Within PET-OMAD-S (machine-learned potential), Al2LaPd2 (P4/nmm) ((001) plane strained biaxially by +1.5%) is found to have a lowest zone-center optical phonon frequency (negative if imaginary) of 52.35 1/cm. Within PET-OMat-S (machine-learned potential), CdMnPSr (P4/nmm) (remark: without LO-TO splitting) is found to have a highest Γ-point phonon frequency of 338 1/cm. Within r2SCAN, CaF6Mn (Fm-3m) (remark: doubtful) is found to have a harmonic average of the effective mass of holes over crystal directions of 5.509 mₑ. Within PET-OMAD-S (machine-learned potential), Y5P4Sb (R-3m) (-4.5% biaxial strain in the (10-10) plane) is found to have a volume per atom of 21.9 Å^3/atom. Within PBE+U, Eu2Ge3Zn6 (P-62m) is found to have a total magnetic moment per atom of 1.29 μ_B/atom. Within PET-MAD-S 1.6 (machine-learned potential), Na2LaYSe4 (P2/m) is found to have a shear modulus (VRH average) of 25.33 GPa, a Young's modulus E in the Hill approximation of 62.02 GPa, a Poisson's ratio νH in the Hill approximation of 0.224, an isotropic aggregate VP of 3.959 km s⁻¹, a transverse sound velocity vt of the polycrystalline aggregate of 2.361 km s⁻¹ and a Debye characteristic temperature from elastic data of 259.6 K. Within r2SCAN, HfN7Zr6 (R-3m) (under 6 GPa pressure) is found to have a volume per atom of 11.7 Å^3/atom. Ag3Ca4Ge (R-3m) was studied in SevenNet-l3i5 (machine-learned potential), where its C44 equals 17.40 GPa, its Poisson's ratio νH in the Hill approximation equals 0.292, its isotropic aggregate VP equals 3.749 km s⁻¹, its transverse sound velocity vt of the polycrystalline aggregate equals 2.033 km s⁻¹ and its Debye characteristic temperature from elastic data equals 229.7 K. Within r2SCAN, InMnTa2 (P4/mmm) (at the lattice parameters of Hf2MnIn) is found to have a C44 of 24.89 GPa. FePd4Pt4 (C2/m) was studied in HSE06 (remark: doubtful: it includes the strain energy of another functional's geometry), where its formation enthalpy equals -0.21 eV per atom. Within r2SCAN, Ga5N3P2 (R3m) ((0001) plane strained biaxially by +3%, remaining dimensions unchanged) is found to have an electronic density of states near the Fermi level (within about 0.2 eV) of 0.043 states/eV per atom, a strain energy of 22.75 meV/atom and an average in-plane normal stress (+ tensile, − compressive) of 7.771 GPa. GeHfO3 (P4mm) was studied in HSE06 (remark: doubtful: two programs disagree under PBEsol), where its volume per atom equals 13.6 Å^3/atom. Within PBEsol, gamma-silicon nitride is found to have an electron band mass of 0.38 mₑ. As measured, Si3N4 (amorphous) has an electron mass of 0.5 m_e (film, approximate value). C8Si4TaTiW2 (Cm) was studied in r2SCAN, where its electronic density of states near the Fermi level (within about 0.4 eV) equals 0.314 states/eV per atom. Within vdW-DF3-opt2, PSbSc2Ti2 (I4mm) is found to have an electronic density of states near the Fermi level (within about 0.2 eV) of 1.062 states/eV per atom. N3PSi2 (P21) was studied in revTPSS, where its photon energy at which the absorption coefficient reaches 10 μm⁻¹ equals 2.836 eV, its optical reflectivity at a wavelength of 589 nm equals 25.43 %, its refractive index at a wavelength of 589 nm equals 3.034, its imaginary refractive index (589 nm) equals 0.000, its refractive index at a wavelength of 193 nm equals 2.480 and its imaginary refractive index (193 nm) equals 1.877. CCaRh (P42/mmc) was studied in SevenNet-l3i5 (machine-learned potential) (remark: doubtful: it relaxed to a cell whose proportions differ from the given one's by over 8%), where its B0 equals 93 GPa. Within r2SCAN, NiPt6Rh4Ru (P-1) is found to have a total magnetic moment per atom of 0.36 μ_B/atom. Within PBEsol, Ag2Cu3FeSn6 (P3m1) is found to have a volume per atom of 19.4 Å^3/atom. Mg2S2Se3Zn3 (Imm2) was studied in B3LYP, where its volume per atom equals 23.8 Å^3/atom. Ag2BaGeS3Se (P21) was studied in PBEsol, where its formation enthalpy equals -0.78 eV per atom. Within PET-MAD-S 1.6 (machine-learned potential), LiNbO3-type magnesium titanate (R3c) ((0001) plane strained biaxially by +2%) is found to have a volume per atom of 10.5 Å^3/atom. In the lab, unstrained MgTiO3 (R-3) shows a volume of 10.25 Å³/atom (diffraction). Within SOGGA, MnFe4Ni15 (P4/mmm) is found to have an electronic density of states near the Fermi level (within about 0.4 eV) of 0.859 states/eV per atom, a spin polarization near the Fermi level of -45.55 % and a maximum site-projected spin moment of 3.304 μ_B. Hg2MgTe4Zn (R3m) (R3m configuration, 10% heteroatomic pairs) was studied in PET-MAD-S 1.6+D3(BJ) (machine-learned potential), where its volume per atom equals 32.6 Å^3/atom.